Q: What does GW (G0W0 from PBE) give for lithium copper iodide (Li$_2$CuI$_3$) [P-3m1, #164]?
A: The calculated direct gap E$_g$,dir is 2.815 eV.

Q: What does DFT-PBEsol give for niobium molybdenum oxide (Nb$_3$MoO$_8$) [C222, #21]?
A: The mean density of states in a window of roughly ±0.4 eV centred on E$_F$ is 0.171 states/eV per atom.

Q: What does DFT-r2SCAN give for ReSSe [P-6m2, #187] (remark: doubtful: it includes the strain energy of another functional's geometry)?
A: The enthalpy of formation is -0.18 eV per atom.

Task: estimate the HSE06@PBE result for cadmium gallium oxide (Cd$_2$Ga$_2$O$_5$) [P-3m1, #164].
Answer: calculated direct gap E$_g$,dir 2.079 eV

Task: estimate the r2SCAN+D3(BJ)-ATM result for CO$_2$ (carbon dioxide) [P6$_2$22, #180].
Answer: volume per atom 8.0 Å³ per atom
Experimentally, CO2 (Pa-3) has a volume of 14.82 Å³/atom (150 K, diffraction).

Task: estimate the DFT-PBEsol result for ordered BeZnSe0.5S0.5Te [P3m1].
Answer: ρ 4.952 g cm⁻³, avg. NN distance r$_{NN}$ 2.361 angstrom, lattice parameter along the a axis 3.912 angstrom, c-axis lattice parameter 13.03 angstrom and average distance from the Be site to its 4 nearest neighbors 2.357 angstrom

Q: What does DFT-PBEsol give for gallium aluminum phosphide (GaAl$_6$P$_7$) [I-4m2, #119] (remark: doubtful)?
A: The effective mass of electrons is 0.34 mₑ.

Task: estimate the DFT-PBEsol result for Hg2SSe [P3m1].
Answer: volume per atom 27.2 Å³ per atom

Task: estimate the SevenNet-0+D3(BJ) (machine-learned potential) result for SnTi2SiO8 [Cmm2].
Answer: lowest optical phonon frequency at Γ (imaginary shown as negative) 78.61 1/cm

Task: estimate the r2SCAN+D3(BJ) result for InB$_3$N$_4$ [Imm2, #44] (remark: doubtful: the gap is so narrow that the bands may be inverted).
Answer: hole eff. mass (directional harmonic avg.) 0.551 mₑ

Task: estimate the DFT (LDA) result for fcc nickel (started as fcc).
Answer: Debye temperature Θ$_D$ from the average sound velocity 528.9 K
Measurements on it find a Debye temperature of 375 K (coarse-grained).

Task: estimate the GW (G0W0 from PBE) result for HfSiO$_4$ (hafnium silicate) [Cmmm, #65].
Answer: calculated direct gap E$_g$,dir 3.819 eV

Task: estimate the DFT-PBE result for an isolated sheet of HfSSe (+1.6% uniaxial strain along a shortest lattice vector).
Answer: lowest optical phonon frequency at Γ (imaginary shown as negative) 99.73 1/cm

Q: What does DFT-PBEsol give for Bi$_2$NiSiO$_6$ [R3, #146]?
A: The volume per atom is 11.1 Å³ per atom.

Task: estimate the Tersoff (force field) result for hexagonal-diamond Ge [P63/mmc] (+3.6% biaxial strain in the (0001) plane, other dimensions held).
Answer: lowest optical phonon frequency at Γ (imaginary shown as negative) 104.4 1/cm

Q: What does DFT-PBEsol give for magnesium niobium carbide (MgNbC$_2$) [P4/mmm, #123]?
A: The volume per atom is 11.1 Å³ per atom.

Q: What does HSE06@PBE give for ilmenite CdSnO3 [R-3]?
A: The calculated direct gap E$_g$,dir is 2.750 eV.
In experiments on it, the band gap is 3.07 eV (ilmenite).

Q: What does GW (G0W0 from PBE) give for Sc$_2$O$_2$Se [I4/mmm, #139] (at 6 GPa)?
A: The calculated direct gap E$_g$,dir is 3.552 eV.

Q: What does revPBE give for Pd [Fm-3m]?
A: The K$_0$ is 153 GPa.
Measurements on Pd (Fm-3m) find a bulk modulus of 193.1 GPa (fcc, 298 K, derived from single-crystal elastic constants).

Task: estimate the DFT-PBE result for Li2PdH4 [I4/mmm] (+3% biaxial strain in the (001) plane, other dimensions held).
Answer: lowest optical phonon frequency at Γ (imaginary shown as negative) 129.7 1/cm and average ε$_∞$ 4.569

Q: What does r2SCAN+rVV10 give for hafnium titanium sulfide (HfTiS$_4$) [P-3m1, #164]?
A: The calculated direct gap E$_g$,dir is 0.697 eV.

Q: What does PET-MAD-S 1.6 (machine-learned potential) give for Ge2Pb9C [P3m1]?
A: The enthalpy of formation is 0.53 eV per atom.

Task: estimate the DFT (LDA) result for yttrium gallium nitride (YGaN$_2$) [P3m1, #156].
Answer: lowest optical phonon frequency at Γ (imaginary shown as negative) 120.8 1/cm

Task: estimate the rSCAN result for WMoN2 [P63/mmc].
Answer: mean density of states in a window of roughly ±0.2 eV centred on E$_F$ 0.320 states/eV per atom